PtPdSeS3 (space group Cm) by HSE06+D3(BJ) => calculated VBM–CBM gap 0.82 eV
MnPdO4 (space group P2_1/c, no. 14), Pt on the Pd site, sublattice concentration 1/6 by HSE12s => calculated maximum bandgap in the neighbourhood of the Fermi energy 1.487 eV, calculated ε(lowest unoccupied) − ε(highest occupied) 1.487 eV, net spin magnetic moment per cell 0.000 μB, largest local magnetic moment (spin contribution) 2.765 μB
ordered SnZnTe1.25Se0.75 (space group Cmm2, no. 35) by vdW-DF3-opt2 (remark: doubtful: it includes the strain energy of another functional's geometry) => mixing enthalpy with respect to Pmn21 SnZnSe2 and Pmn21 SnZnTe2 11.74 meV atom⁻¹
Ti3Pd4 (space group I4/mmm, no. 139), (001) surface plane, 10.2 Å thin film by MS-PBEl (remark: doubtful: it includes the strain energy of another functional's geometry) => surface energy γ 2.12 J/m^2
HfPt2, (101) film, film thickness ca. 13 Å, Miller indices {301} in the underlying tetragonal lattice, Pd substitution at the outermost Pt positions by optB88-vdW => mean density of states in a window of roughly ±0.2 eV centred on E_F 0.419 states/eV per atom
molybdenum ditelluride (space group P2_1/m, no. 11) by rev-vdW-DF2 => mean density of states in a window of roughly ±0.4 eV centred on E_F 0.361 states/eV per atom
SnGa4O7 (space group Pmn2_1, no. 31), Ge on the Sn site, sublattice concentration 1/4 by HISS => calculated maximum bandgap in the neighbourhood of the Fermi energy 4.566 eV, calculated ε(lowest unoccupied) − ε(highest occupied) 4.566 eV
Ti2CoIrRh2 (space group P2/c) by HSEsol => mean density of states in a window of roughly ±0.4 eV centred on E_F 0.484 states/eV per atom
MnIr3 (space group P-6m2, no. 187), (11-20) surface plane, 4.0 Å thin film by PBEsol => vacuum work function 5.03 eV
SrIr2In2 (space group P4/nmm, no. 129), (100) surface plane, 6.7 Å thin film by PBEsol => surface energy γ 1.11 J/m^2
LaRu2SiAs (space group I4mm, no. 107) by OFR2 => mean density of states in a window of roughly ±0.2 eV centred on E_F 0.445 states/eV per atom
SrZn2 (space group P6_3/mmc, no. 194) by r2SCAN+D3(BJ) => volume 21.6 A^3/atom; vs measured: SrZn2 (Imma): volume 24.28 Å³/atom (diffraction)
Bi2SSe2 (space group R3m, no. 160), sheet, number of layers: 1 by HSE06+D3 => avg. NN distance r_NN 2.836 angstrom, thickness between the outermost atoms 6.847 angstrom, unit cell dimension a 4.086 angstrom
In2GaTe2Se (space group I4mm, no. 107), neutral Te-site vacancy (next to 1 Ga and 5 In), calculated in a cell of 30 atoms by PBEsol => mean density of states in a window of roughly ±0.4 eV centred on E_F 0.374 states/eV per atom
La2OSe2 (space group Cmc2_1, no. 36), (110) surface plane, 16.1 Å thin film by LDA (remark: doubtful: it includes the strain energy of another functional's geometry) => surface energy γ 1.04 J/m^2
CoAsS (space group Pmn21) by HISS => calculated minimum direct band gap 2.106 eV
Heusler VNi2Al, Hg on the Al site, sublattice concentration 1/8 by LDA => mean density of states in a window of roughly ±0.4 eV centred on E_F 1.044 states/eV per atom
PdAu4In (space group C2/m, no. 12), (100) surface plane, 13.0 Å thin film by LDA (remark: doubtful: it includes the strain energy of another functional's geometry) => surface energy γ 1.63 J/m^2
Au4Sn (space group I4/m, no. 87) by r2SCAN => calculated VBM–CBM gap 0.00 eV
BaRhSbO6 (space group P312, no. 149) by HSE06 => calculated maximum bandgap in the neighbourhood of the Fermi energy 1.561 eV, calculated ε(lowest unoccupied) − ε(highest occupied) 1.518 eV, largest local magnetic moment (spin contribution) 1.158 μB
delafossite AgAlO2 (space group R-3m), Li substituting for Al, 1 in 16 by HSE06 (remark: doubtful: it includes the strain energy of another functional's geometry) => ΔE_sub 7.15 eV
Pt4NiCu11 (space group Fmmm, no. 69), neutral Cu-site vacancy (site 3 of 5), calculated in a cell of 32 atoms by r2SCAN => mean outward displacement of first-shell atoms from the defect site -0.026 angstrom, largest displacement of a host atom 0.048 angstrom
MgRh3In2 (space group Cmmm, no. 65) by PET-OMAD-S (machine-learned potential) => lowest q = 0 optical phonon frequency ν_opt (minus sign if imaginary) 84.21 cm⁻¹
Zr6CN (space group P-31c, no. 163), neutral N-site vacancy, pure-element reservoirs, 32-atom supercell by r2SCAN => E_form 4.24 eV
K3CrO8 (space group I-42m, no. 121), Cs on the K site (12-fold site), sublattice concentration 1/6 by v2-sregTM => net spin magnetic moment per cell 1.986 μB, largest local magnetic moment (spin contribution) 1.133 μB
ZrTiPd (space group I4mm, no. 107), (100) surface plane, 7.9 Å thin film by optPBE-vdW => vacuum work function 3.93 eV
PtTe2 (space group P-3m1) by r2SCAN-L => mean density of states in a window of roughly ±0.4 eV centred on E_F 0.372 states/eV per atom
MgAgCuIn (space group F-43m) by PBEsol => mean density of states in a window of roughly ±0.4 eV centred on E_F 0.236 states/eV per atom
K2NaBP2 (space group C2/m, no. 12), neutral K-site vacancy (8-fold site), calculated in a cell of 36 atoms by r2SCAN => mean outward displacement of first-shell atoms from the defect site 0.018 angstrom, largest displacement of a host atom 0.326 angstrom
Pd5Ag (space group Cmmm), (010) surface, 17.6 Å film by PET-OMat-S (machine-learned potential) => surface energy γ 1.49 J/m^2
ordered Hf0.5Ti0.5Mn2 (space group F-43m, no. 216), Zr on the Ti site, sublattice concentration 1/4 by r2SCAN (remark: doubtful) => unit cell dimension a 6.938 angstrom, average distance from the dopant site to its 16 nearest neighbors 2.936 angstrom, change in cell volume per atom 1.400 %
MnPd14Cu (space group P4/mmm, no. 123) by r2SCAN+rVV10 => mean density of states in a window of roughly ±0.4 eV centred on E_F 1.147 states/eV per atom, spin polarization P close to the Fermi level -13.92 %, largest local magnetic moment (spin contribution) 4.236 μB